Simulation summary

[r2SCAN] alpha-Ta2C in P-3m1, -1.2% biaxial strain in the (0001) plane: lowest q = 0 optical phonon frequency ν_opt (minus sign if imaginary) = 124.2 cm⁻¹, phonon-limited in-plane resistivity ρab at room temperature = 14.90 μΩ cm, phonon-limited resistivity along the c axis at room temperature = 12.26 μΩ cm, λep = 0.193, electron MFP at room temperature = 18.24 nm [experimental value: unstrained Ta2C (P-3m1): resistivity 49 μΩ cm (293 K)]
[PBEsol] trigonal lanthanum sulfide in P-3m1: K0 = 62 GPa
[PBEsol] trigonal ScAgS2 in P3m1: ε(0) = 18
[PBEsol] rock salt calcium selenide: average volume per atom = 25 Å3/atom
[LDA] CsCl-type ScMg: average DOS within approximately ±0.2 eV of the Fermi level = 1.233 states/eV per atom, mean Fermi velocity ⟨vF⟩ = 2.953 10⁵ m/s, direction-averaged ωp = 4.258 eV, direction-averaged ρλ = 9.779 10⁻¹⁶ Ω m²
[PET-OMat-S (machine-learned potential)] shandite Ni3Sn2S2: average volume per atom = 17 Å3/atom [experimental value: volume 16.19 Å³/atom (diffraction)]
[PBEsol on HSE06 bands with spin–orbit coupling] rhombohedral magnesium germanium nitride in R-3m: orientation-averaged electron mobility at room temperature = 394.4 cm²/Vs, electron mobility in the ab plane at room temperature = 441.7 cm²/Vs, μe,∥c (300 K) = 299.8 cm²/Vs, average electron mobility in the strained plane at room temperature = 441.7 cm²/Vs, μe,⊥(300 K) along the strain-plane normal = 299.8 cm²/Vs, directionally averaged hole mobility at room temperature = 71.78 cm²/Vs
[CHGNet 0.3.0+D3(BJ) (machine-learned potential)] K2AgBiCl6 in Fm-3m: average volume per atom = 30 Å3/atom
[r2SCAN] B2 ScPt: average DOS within approximately ±0.2 eV of the Fermi level = 0.552 states/eV per atom, direction-averaged ωp = 7.470 eV, direction-averaged ρλ = 7.491 10⁻¹⁶ Ω m²
[PET-OMat-S (machine-learned potential)] rhombohedral Hf2CN in R3m: average volume per atom = 15 Å3/atom
[PBEsol] HfTaC2 in P4/mmm: elastic modulus C13 = 111.8 GPa, elastic modulus C33 = 686.7 GPa, elastic modulus C44 = 193.2 GPa, direction-averaged ωp = 6.589 eV, unscreened plasma energy in the basal plane = 6.434 eV, bare c-axis plasma frequency ωp,c = 6.887 eV
[WC] monoclinic Cu3InGa2O6 in C2/m: mixing energy relative to CuGaO2 and CuInO2 in the R-3m structure = 15.49 meV per atom
[PBE+D3(BJ)] GaBNAs in P-6m2: heat of formation = 0.2 eV per atom
[r2SCAN] β′-CuZn, -1% equibiaxial strain in (111): ab-plane ρ × λ = 7.012 10⁻¹⁶ Ω m², ρλ figure of merit for c-axis transport = 7.079 10⁻¹⁶ Ω m²
[RPBE] zinc blende gallium arsenide in F-43m, at a pressure of 6 GPa: hole eff. mass (directional harmonic avg.) = 0.129 m_0 [experimental value: GaAs (zinc blende, F-43m) at ambient pressure: hole mass 0.5 m_e]
[Vashishta (force field)] zinc blende indium phosphide, +1.2% axial strain in the [110] direction: energy relative to the unstrained structure = 0.929 meV per atom, axial stress under uniaxial loading (tensile positive) = 0.979 GPa